DFT results

Compound; Symmetry; System; experiment; Method; Remark; Result
tetragonal Pd3Au; #139; -; -; PET-OMat-S (machine-learned potential); -; heat of formation -0.06 eV atom⁻¹
rutile GeO2; #136; at 12 GPa; -; DFT (PBEsol); -; volumetric strain -4.590 %
monoclinic Zr3NiSi4; #6; -; -; PET-OMat-S (machine-learned potential); -; B0 117 GPa
HfVS4; I-4m2; at 5 GPa; -; MACE-MPA-0 (machine-learned potential); -; volume 18.7 Å³ per atom
trigonal SnSi3C2Ge2; #156; -; -; DFT-LDA; doubtful: it includes the strain energy of another functional's geometry; heat of formation 0.14 eV atom⁻¹
tetragonal ZrOS; P4/nmm; -3.6% biaxial strain in the (110) plane; unstrained ZrOS (P213): volume 15.40 Å³/atom (diffraction); DFT (r2SCAN); -; volume 13.2 Å³ per atom
trigonal Ga4Al2SbAs5; #156; -; -; GFN1-xTB (tight binding); without LO-TO splitting; highest Γ-point phonon frequency 334 cm^-1
Ba2InNbO6; P4/mmm; +1% biaxial strain in the (001) plane; -; HSE06@PBE; -; calculated lowest direct band-gap energy E_dir 3.359 eV
Cu2CdSiSe4; I-4; +1.5% uniaxial strain along [001]; -; DFT (PBEsol); -; mean lateral strain ε_lat -0.598 %
monoclinic K3CoNi2F9; #12; -; -; PBE+U; -; heat of formation -2.67 eV atom⁻¹
Mn9InGa2; P-62m; -1% biaxial strain in the (0001) plane; -; DFT (PBEsol); doubtful; magnetization M 0.35 Bohr magnetons per atom
trigonal RuIrCo; #156; +2% uniaxial strain along [11-20]; -; DFT (PBEsol); -; magnetization M 0.00 Bohr magnetons per atom
cubic CrIr3; #221; -; -; MACE-MPA-0 (machine-learned potential); -; volume 14.0 Å³ per atom
KAuSeO6; P312; -; -; DFT (PBE); -; "C33 48.59 GPa; C44 13.51 GPa; polycrystalline Poisson's ratio ν (Hill average) 0.287; isotropic aggregate VP 4.245 km s⁻¹; transverse wave speed cT in a polycrystalline solid 2.320 km s⁻¹; θD from the mean sound velocity 309.6 K"
cubic AgIn5S8; -; -1% biaxial strain in the (001) plane; -; PW91; -; "mean density of states in a window of roughly ±0.4 eV centred on EF 0.049 states/eV per atom; ΔE vs. the undeformed cell 0.615 meV atom⁻¹; average in-plane stress (tensile positive) -0.432 GPa"
trigonal TaWAl10; #149; +2.4% uniaxial strain along [11-20]; -; DFT (PBE); -; "ΔE vs. the undeformed cell 5.146 meV atom⁻¹; tension-positive uniaxial stress 4.288 GPa"